hafnium tin oxide (Hf3SnO8) [I-42m], +3.6% (001) biaxial strain | DFT (PBEsol) | volume: 11.7 Å³ per atom
strontium titanium tin oxide (Sr3Ti2SnO9) [P-3m1] | r²SCAN+D3(BJ)-ATM | volume: 12.3 Å³ per atom
barium lanthanum niobium oxide (Ba2LaNbO6) [I4/m], ε_[100] = -0.8%, uniaxial | PET-OMAD-S (machine-learned potential) | volume: 16.1 Å³ per atom [experiment: unstrained Ba2LaNbO6 (C2/m): volume = 16.10 Å³/atom (diffraction)]
rubidium sodium iridium fluoride (Rb2NaIrF6) [Fm-3m] | PET-OMAD-S (machine-learned potential) | volume: 15.5 Å³ per atom
YKSTe [R3m] | DFT (r2SCAN) | volume: 30.9 Å³ per atom
Mg4HgO5 [C2/m] | DFT (PBEsol) | volume: 10.4 Å³ per atom
Ru2GeGa [P4/mmm] | hybrid DFT (HSE06) | volume: 13.4 Å³ per atom
zirconium ruthenium iron germanide (ZrRuFeGe) [F-43m] | AM05 | volume: 14.1 Å³ per atom
zirconium titanium niobium germanide (Zr4TiNb3Ge4) [I-42m] | hybrid DFT (HSE06) | volume: 18.4 Å³ per atom
Y-Ni-Ga compound YNi4Ga [Cmmm] | hybrid DFT (HSE06) | volume: 13.9 Å³ per atom
Co2C (dicobalt carbide) [Pnnm], ε_[100] = +2.4%, uniaxial | r²SCAN+rVV10 | volume: 8.9 Å³ per atom [experiment: unstrained Co2C (Pnnm): volume = 9.38 Å³/atom (diffraction)]
zirconium indium carbide (Zr2InC) [R-3m] | DFT-LDA | volume: 17.5 Å³ per atom